DFT results

Sr2MnCoO6 (P4/mmm)
functional: PET-OMat-S (machine-learned potential)
compression modulus: 122 GPa

orthorhombic TaVRe (Imma, no. 74)
functional: PET-OMAD-S (machine-learned potential)
compression modulus: 238 GPa

tetragonal ZrSi₅N₈ (I4̄, no. 82)
functional: PET-OMat-S (machine-learned potential)
compression modulus: 218 GPa

rhombohedral CoCu (R3̄m, no. 166)
functional: EAM (force field)
compression modulus: 140 GPa

orthorhombic zinc tin nitride (Ima2, no. 46)
functional: PET-OMAD-S (machine-learned potential)
compression modulus: 139 GPa

trigonal InGaAlAs₃ (P3m1, no. 156)
functional: GFN1-xTB (tight binding)
compression modulus: 60 GPa

trigonal Co₅Ag₆Ni (P3m1, no. 156)
functional: PET-OMat-S (machine-learned potential)
compression modulus: 124 GPa

orthorhombic ScFePd (Imma, no. 74)
functional: MACE-MPA-0 (machine-learned potential)
compression modulus: 97 GPa

orthorhombic HfSi₅C₄Ge₂ (Pmm2, no. 25)
functional: PET-OMat-S (machine-learned potential)
compression modulus: 131 GPa

hexagonal ordered Hg₀.₅Zn₀.₅S (P6₃mc, no. 186)
functional: r²SCAN
compression modulus: 66 GPa

trigonal Ga₂NAs (P3m1, no. 156), using the Ga₂NP cell parameters
functional: GGA-PBEsol
compression modulus: 131 GPa

CuAu-I-type GaAs₀.₅Sb₀.₅
functional: r2SCAN+D3(BJ)
compression modulus: 64 GPa

2H-Si₀.₅Ge₀.₅
functional: LDA
compression modulus: 86 GPa

CdSiCTe (P3m1)
functional: MACE-MPA-0 (machine-learned potential)
compression modulus: 51 GPa

orthorhombic PdAuSn₈ (C222, no. 21)
functional: PET-MAD-S 1.6 (machine-learned potential)
compression modulus: 54 GPa

tetragonal Ti₂PtAu (P4/mmm, no. 123)
functional: PET-OMat-S (machine-learned potential)
compression modulus: 154 GPa

rhombohedral ordered InAs₀.₄Sb₀.₆ (R3m, no. 160)
functional: PET-OMat-S (machine-learned potential)
compression modulus: 40 GPa

rhombohedral K₄PI (R3̄m, no. 166)
functional: PET-OMAD-S (machine-learned potential)
remark: doubtful: differences from other cells or methods may come from unequal k-meshes, smearings or other settings
compression modulus: 10 GPa

orthorhombic Ta₂Mo (Fmmm, no. 69)
functional: GGA-PBEsol
compression modulus: 228 GPa

tetragonal ordered KI₀.₅Br₀.₅ (P4/mmm, no. 123)
functional: r2SCAN+D4
compression modulus: 17 GPa

Fe2PdNi (P3m1)
functional: EAM (force field)
compression modulus: 132 GPa

cubic caesium lead triiodide (Pm3̄m, no. 221)
functional: GGA-PBEsol
compression modulus: 17 GPa
experiment: CsPbI3 (orthorhombic Pnma): bulk modulus = 27.7 GPa (298 K, synchrotron XRD)

C40 VSi2 (P6422)
functional: PET-OMat-S (machine-learned potential)
compression modulus: 172 GPa
experiment: bulk modulus = 167.2 GPa (single crystal, Hill average of measured single-crystal elastic constants)

cubic ordered InAs₀.₇₅P₀.₂₅ (P4̄3m, no. 215)
functional: LDA
compression modulus: 62 GPa